Computed values

[DFT (r2SCAN)] Li2TaBiO6 [R3], +4.5% shear strain between [0001] and [11-20]: computed smallest direct gap = 2.150 eV
[DFT (LDA)] LaYScAlO6 [R3], +1.6% biaxial strain in the (0001) plane, other dimensions held: computed smallest direct gap = 4.228 eV
[hybrid DFT (HSE06)] MgHg4Zn3S8 [P3m1]: computed smallest direct gap = 1.486 eV
[hybrid DFT (HSE06)] Cd₂Mg₄S₅Se [#156], applied [11-20]–[0001] shear of +4.5%: computed smallest direct gap = 2.277 eV, hole mass (harmonic mean over directions) = 0.499 m_e, energy relative to the unstrained cell = 2.616 meV/atom, shear stress = 0.768 GPa
[HSE12] Mo₃Si₅Ge [#5]: computed smallest direct gap = 1.270 eV
[hybrid DFT (HSE06)] HgScAlSe₂Te₂ [#5]: computed smallest direct gap = 1.964 eV
[r2SCAN+D3(BJ)] Mo₂S₂SeTe [#156], (0001) biaxial strain, ε_∥ = -3%, ε_⊥ = 0: computed smallest direct gap = 1.346 eV
[DFT (LDA)] Pb2Sn6Se7S [Cm], +2% biaxial strain in the (010) plane: computed smallest direct gap = 0.560 eV
[hybrid DFT (HSE06)] TiPdPb [#216]: computed smallest direct gap = 1.528 eV, hole mass (harmonic mean over directions) = 0.731 m_e
[CAM-B3LYP] Ba2BiTaO6 [C2/m], -3% biaxial strain in the (010) plane: computed smallest direct gap = 6.441 eV; vs experiment: Ba2BiTaO6 (R-3): band gap = 3.2 eV (film, 40 nm, optical absorption)
[r2SCAN+D3(BJ)] C₄H₆N₄O₃S₂ [#2], biaxially strained by -0.5% in the (100) plane: computed smallest direct gap = 3.649 eV
[hybrid DFT (HSE06)] ZnGa₂GeO₆ [#146], same cell size and shape as ZnIn₂GeO₆: computed smallest direct gap = 3.205 eV
[GW (G0W0@r2SCAN)] PbSnS₂ [#38], (001) biaxial strain, ε_∥ = +2%, ε_⊥ = 0 (remark: doubtful: the k-points may have missed a band edge, or a crossing of bands): computed smallest direct gap = 1.564 eV
[DFT-PBEsol] ScAgS₂ [#156]: computed smallest direct gap = 1.892 eV
[DD-r2SCANH] Bi₂OS₂ [#129], at 8 GPa: computed smallest direct gap = 1.097 eV; vs experiment: Bi2OS2 (tetragonal layered, CeOBiS2 type, P4/nmm) at ambient pressure: band gap = 0.99 eV (powder, diffuse reflectance)
[evGW0@PBEsol] ScGe₂SbTe₅ [#156], biaxially strained by -2% in the (0001) plane: computed smallest direct gap = 0.595 eV
[TASK] Cs2NaYbCl6 [Fm-3m], +1.2% biaxial strain in the (001) plane (remark: 4f levels left out): computed smallest direct gap = 7.286 eV
[WC] InAl₃P₂Sb₂ [#35]: computed smallest direct gap = 0.485 eV
[DFT (LDA)] C10H6O6 [C2/c], at 1.5 GPa: computed smallest direct gap = 2.277 eV
[hybrid DFT (HSE06)] Au₂CdSiS₃Te [#8]: computed smallest direct gap = 1.371 eV
[r2SCANh] SnSTe [I212121]: computed smallest direct gap = 1.861 eV
[DFT (r2SCAN)] Mg₃Cd₂ZnSe₆ [#115]: computed smallest direct gap = 2.134 eV
[PBEsol0] NaAg₃HfTe₄ [#215], under uniaxial strain of +2.4% in the [001] direction: computed smallest direct gap = 3.531 eV
[HSE06+D3] HfW₂O₈ [#164]: computed smallest direct gap = 5.321 eV